* pyrochlore Y2Ti2O7 in Fd-3m: r2SCAN bulk modulus 204 GPa [experiment: bulk modulus = 170.7 GPa (single crystal, resonant ultrasound spectroscopy)]
* hexagonal Ti5Si3C (21-30) surface in P63/mcm: r2SCAN surface energy 2.30 J/m²
* monoclinic GaPON2 in Cm, temperature: 300: Boltzmann equation in PET-MAD, on a structure that the potential relaxed and DFT didn't mean lattice thermal conductivity at 300 K by the Boltzmann equation in a learned potential 42.25 W/(m K), lattice thermal conductivity in its best direction at 300 K by the Boltzmann equation in a learned potential 65.83 W/(m K), lattice thermal conductivity in its worst direction at 300 K by the Boltzmann equation in a learned potential 25.47 W/(m K), ratio of the best direction's lattice thermal conductivity to the worst's at 300 K by the Boltzmann equation in a learned potential 2.58, mean lattice thermal conductivity with one isotope of each element at 300 K by the Boltzmann equation in a learned potential 42.80 W/(m K), mean width of the phonons, as a share of their frequency, at 300 K by the Boltzmann equation in a learned potential 0.79 %
* ZnInSbTe in Pca21: r2SCAN bulk modulus 45 GPa
* tetragonal CuBe2BSe4 in I-42m, carriers: electrons: a model fitted to full electron-phonon transport (PBEsol, on bands fitted to HSE06's, with spin-orbit coupling) best power factor with electrons, as a mean over directions, by a model fitted to full matrix elements 22 μW/(cm K²)
* orthorhombic Sc3GeTe2 (150) surface in Immm: r²SCAN+rVV10 surface energy 0.75 J/m²
* orthorhombic Y2HfO5 in Cmcm: HSE06 theoretical least direct gap 5.94 eV
* tetragonal In2GeTe in I-42d: HSE06+D3 net moment 0.00 μB per atom
* rhombohedral Ca4CrV3O12 in R-3: r²SCAN+U net moment 0.25 μB per atom
* monoclinic BaWO3F2 in P21/c: r2SCAN shear modulus 25 GPa, Young's modulus 63 GPa
* trigonal V2CH (01-12) surface in P-3m1: r2SCAN work function 3.54 eV
* orthorhombic Mg2CoB6 in Pmma, spin-orbit: if heavy: r2SCAN logarithmic mean energy of the phonons that couple in r2SCAN, with any correction for spin-orbit coupling 49.4 meV, product of λ and the phonons' mean square energy in r2SCAN, with any correction for spin-orbit coupling 1001 meV²
* TlTmTe2 in R-3m, carriers: electrons: PBEsol, with the gap widened to HSE06's (remark: 4f levels left out) electronic permittivity with the gap widened to HSE06's 9.2, static permittivity with the gap widened to HSE06's 23.4
* cubic CaY6SbS7 in F-43m: r2SCAN volume 23.9 Å³ per atom
* Ca2WRe2O12 in C2/c, temperature: 300: Boltzmann equation in r²SCAN mean lattice thermal conductivity at 300 K by the Boltzmann equation in r2SCAN 1.31 W/(m K), lattice thermal conductivity in its worst direction at 300 K by the Boltzmann equation in r2SCAN 1.19 W/(m K), ratio of the best direction's lattice thermal conductivity to the worst's at 300 K by the Boltzmann equation in r2SCAN 1.22, mean width of the phonons, as a share of their frequency, in r2SCAN at 300 K 3.5 %, share of the lattice thermal conductivity that is tunnelling between modes at 300 K by the Boltzmann equation in r2SCAN 28.45 %
* tetragonal MgZrSb in P4/nmm: r2SCAN volume 23.3 Å³ per atom
* cubic CoBe2Ge in Fm-3m: r2SCAN net moment 0.00 μB per atom
* Sr3WO6 in C2/c: r²SCAN+U volume 14.4 Å³ per atom
* CrVO4-type TiSiO4 (112) surface: r2SCAN ionization potential 7.36 eV
* rhombohedral Li7I6Br in R3, temperature: 300: Boltzmann equation in PET-MAD, on a structure that the potential relaxed and DFT didn't mean width of the phonons, as a share of their frequency, at 300 K by the Boltzmann equation in a learned potential 3.90 %
* cubic V6GaSi in Pm-3: r2SCAN largest atomic moment 0.27 μB, magnetisation 0.26 T, size of the spin polarisation at Fermi level 41 %
* Y(O2)F in P-421m: r²SCAN+rVV10 net moment 0.00 μB per atom
* orthorhombic MoSb2O6 in Aea2: HSE06 theoretical least direct gap 2.62 eV
* monoclinic SbTeI (10-1) surface in C2/m: r²SCAN+D4 surface energy 0.18 J/m²